Calculated properties

[PBEsol] HfGeO4 (space group I-4m2): second-order elastic constant C33 = 261.4 GPa, second-order elastic constant C44 = 44.91 GPa, ν (Hill average) = 0.354, polycrystalline longitudinal sound velocity = 6.110 km/s, aggregate shear-wave velocity VS = 2.903 km/s, θD from elastic constants = 421.2 K
[PBEsol] Mg₂CaSe₂S (space group Imm2): orientationally averaged electronic relative permittivity εr,∞ = 6.123, n∞ (orientational average) = 2.474
[HSE06] LiInTe2 (space group P-3m1): theoretical smallest direct gap = 1.497 eV; vs experimental value: LiInTe2 (chalcopyrite, I-42d): band gap = 1.46 eV
[r²SCAN] Ti₃AsN (space group P6₃/mmc): enthalpy of formation = -1.02 eV/atom
[HSE06] MgS (space group R3m): theoretical smallest direct gap = 4.525 eV
[r²SCAN] Ni₄RhW (space group F4̄3m): enthalpy of formation = -0.05 eV/atom
[rev-vdW-DF2] SnSeTe (space group C2/m): density of states within about 0.2 eV of the Fermi energy = 0.438 states/eV per atom
[AM05] AlB₃P₄ (space group Cm), +1.6% biaxial strain parallel to (010): strain energy per atom = 7.169 meV per atom, average in-plane normal stress (+ tensile, − compressive) = 5.106 GPa
[mBEEF] ZnHg₂PbTe₄ (space group Pmm2) (remark: doubtful: the gap is so narrow that the bands may be inverted): electron effective mass m* = 0.17 mₑ
[MACE-MPA-0 (machine-learned potential)] Al₃InN₂As₂ (space group Cm): θD from elastic constants = 342.9 K
[PBEsol] CaBaGeS₄ (space group P2₁/m): average volume per atom = 24.6 Å3/atom
[vdW-DF-cx] AgPdSrBa (space group Amm2), +1% biaxial strain parallel to (001): theoretical bandgap = 0.00 eV
[r²SCAN+D3(BJ)-ATM] ZnHOF (space group Pmn2₁): theoretical smallest direct gap = 3.525 eV
[PBEsol] Ga₃AgAs₂Te₂ (space group P4̄m2): lowest Γ-point phonon frequency excluding acoustic modes (imaginary reported as negative) = 28.33 cm^-1
[mBEEF] SnAu₂In₂ (space group P3̄m1) (remark: doubtful): density of states within about 0.2 eV of the Fermi energy = 0.359 states/eV per atom
[HISS] TaZr₅ (space group P6̄2m) (remark: doubtful: the cell is unstable against strain in DFT): second-order elastic constant C44 = 49.15 GPa, ν (Hill average) = 0.332, polycrystalline longitudinal sound velocity = 4.733 km/s, aggregate shear-wave velocity VS = 2.372 km/s, θD from elastic constants = 280.0 K
[HSE06] In₃AlCd₂O₈ (space group R3̄m): enthalpy of formation = -1.73 eV/atom
[rSCAN] Ga2SbP (space group P-4m2) (remark: doubtful: it includes the strain energy of another functional's geometry): mixing energy relative to GaP and GaSb in the F4̄3m structure = 73.89 meV per atom
[vdW-DF] 4H-ZnS (space group P63mc): average volume per atom = 21.1 Å3/atom; vs experimental value: volume = 19.81 Å³/atom (4-layer polytype, diffraction)
[vdW-DF-cx] SnBe₂SiAs₄ (space group I4̄), +1.6% (110) biaxial strain, out-of-plane dimension fixed: theoretical smallest direct gap = 0.975 eV
[sX-LDA] wurtzite MgTe, external pressure of 3 GPa: average volume per atom = 29.7 Å3/atom; vs experimental value: MgTe (P63mc) at ambient pressure: volume = 33.00 Å³/atom (diffraction)
[PBEsol] YScIn2N4 (space group I4/mmm): average volume per atom = 12.7 Å3/atom
[LDA] Au₃Ag₃Pt₂ (space group Fmmm): density of states within about 0.4 eV of the Fermi energy = 0.373 states/eV per atom
[DD-RSH-CAM] Ir₂As₂TeSe (space group P2₁): theoretical bandgap = 1.45 eV